DFT results

Compound	Space group	System	lab value	Method	Remark	Result
Cd2AlBiO6	R3	Ag substituting for Cd (site 2 of 2), 1 in 8	-	HSE06	doubtful: it includes the strain energy of another functional's geometry	energy of substitution 3.33 eV
hexagonal ordered YTe0.5S0.5	P6_3/mmc	-	-	MS-B86bl	-	DOS within ~0.4 eV of E_F 0.319 states/eV per atom
hexagonal CoIr3	P-6m2	-	-	r2SCAN	-	DOS within ~0.4 eV of E_F 0.969 states/eV per atom; spin polarization near E_F 1.93 %; largest on-site spin moment 2.099 μ_B
Hf4Zr2C3O2	C2	-	-	HSE06	-	formation energy -1.61 eV atom⁻¹
monoclinic SnTi3C	C2/m	-	-	HSE06	-	DOS within ~0.4 eV of E_F 0.559 states/eV per atom
orthorhombic Mo2WNbSi2Ge6	Imm2	-	-	WC	-	DOS within ~0.4 eV of E_F 0.300 states/eV per atom
monoclinic HgPb2S3	C2/m	(1 0 0) surface, 12.0 Å film	-	SCAN+rVV10	doubtful: it includes the strain energy of another functional's geometry	γ_surf 0.42 J m-2
tetragonal BiY4Te3	I4/mmm	(1 0 0) surface, 15.3 Å film	-	SOGGA	doubtful: it includes the strain energy of another functional's geometry	γ_surf 0.52 J m-2
orthorhombic Au3Ag3Ti4	Cmmm	-	-	r2SCAN	-	formation energy -0.22 eV atom⁻¹
Al5RhRu4	-	thin (110)-oriented layer, about 9 Å thick ({310} on the underlying cubic axes), with In for the outermost Al	-	r2SCAN	-	computed band gap E_g 0.00 eV
Pt2NiAg	P4/mmm	(110) surface, 5.8 Å film	-	PBEsol	-	work function Φ 5.22 eV
CdVO3	Pnma	(100) surface, 21.4 Å film	-	BEEF-vdW	-	ionization energy 3.91 eV
pseudobrookite-type Ti2MgO5	-	-	a = 3.745, b = 9.749, c = 9.991 Å (powder XRD, on the paper's own axes), density 3.58 g/cm³	r2SCAN	-	lattice parameter along the a axis 3.738 Å; b 9.728 Å; lattice constant c 10.00 Å; density ρ 3.652 g/cm^3; mean NN distance 1.891 Å; avg. distance from Ti to its 6 NNs 1.978 Å
Hf2ZrIn3	Cmmm	(010) surface, 19.7 Å film	-	optB88-vdW	doubtful	DOS within ~0.2 eV of E_F 0.691 states/eV per atom
Mo4Co3NiGe4	Pm	-	-	PET-OMat-S (machine-learned potential)	-	mean atomic volume 13.5 Å^3/atom
HfSn2F8	-	2D slab	-	r2SCAN	-	ionization energy 6.75 eV
Ag4InBi	F-43m	Al substituting for In, 1 in 4	-	r2SCAN+D3(BJ)	-	computed energy gap between occupied and unoccupied states 0.000 eV
cubic GaCoFeHf	F-43m	Ni_Co center, 1 in 8	-	mBEEF	-	DOS within ~0.4 eV of E_F 0.466 states/eV per atom
tetragonal LaCd4Sr3	P4/mmm	-	-	OFR2	-	computed band gap E_g 0.00 eV
tetragonal ordered CuIn0.5Al0.5Te2	I-4	(1 0 0) surface, 12.2 Å film	-	PBEsol+D3(BJ)	-	ionization energy 4.72 eV
orthorhombic CuPdMg3	Cmcm	-	-	HSE06	doubtful: it includes the strain energy of another functional's geometry	formation energy -0.40 eV atom⁻¹
orthorhombic Al3Ir	Pnma	-	-	r2SCAN	doubtful: it relaxed to a cell whose proportions differ from the given one's by over 8%	DOS within ~0.4 eV of E_F 0.186 states/eV per atom
Hf3Zr2S4Se6	Cm	sheet, 1 layer	-	r2SCAN+D3(BJ)	-	hole effective mass m_h* harmonically averaged over directions 0.221 mₑ
tetragonal In5ZnCa	P4/mmm	Sn_Zn center, 1 in 4	-	r2SCAN	-	lattice parameter along the a axis 4.820 Å; lattice constant c 7.735 Å; average bond length at the dopant site (8 nearest neighbors) 3.019 Å; atomic volume change ΔΩ/Ω_0 3.131 %
tetragonal ZnPt5	P4/mmm	(1 0 1) surface, 10.7 Å film	-	optB88-vdW	doubtful	DOS within ~0.2 eV of E_F 1.191 states/eV per atom
rhombohedral SnCu2Sr	R-3m	(11-20) surface, 8.9 Å film	-	WC	-	computed band gap E_g 0.00 eV
orthorhombic ordered Ga0.5Al0.5As0.5Sb0.5	Pmm2	(0 1 0) surface, 10.5 Å film	-	mTASK	-	ionization energy 4.82 eV
cubic ordered Sr3Al0.5In0.5O	Fm-3m	-	-	rSCAN	-	mean atomic volume 27.9 Å^3/atom
EuHg3	-	(0001) film, about 8 Å thick, with La for the outermost Eu	-	LDA	-	largest on-site spin moment 7.064 μ_B
orthorhombic PdCs2Te2	Immm	(0 1 0) surface, 16.4 Å film	-	SevenNet-0 (machine-learned potential)	-	γ_surf 0.17 J m-2
Cs2K2CdP2	R-3m	(11-20) surface, 14.4 Å film	-	HSE06	-	computed band gap E_g 1.00 eV
Heusler PbPd2Sc	-	-	-	OFR2	-	mean atomic volume 18.0 Å^3/atom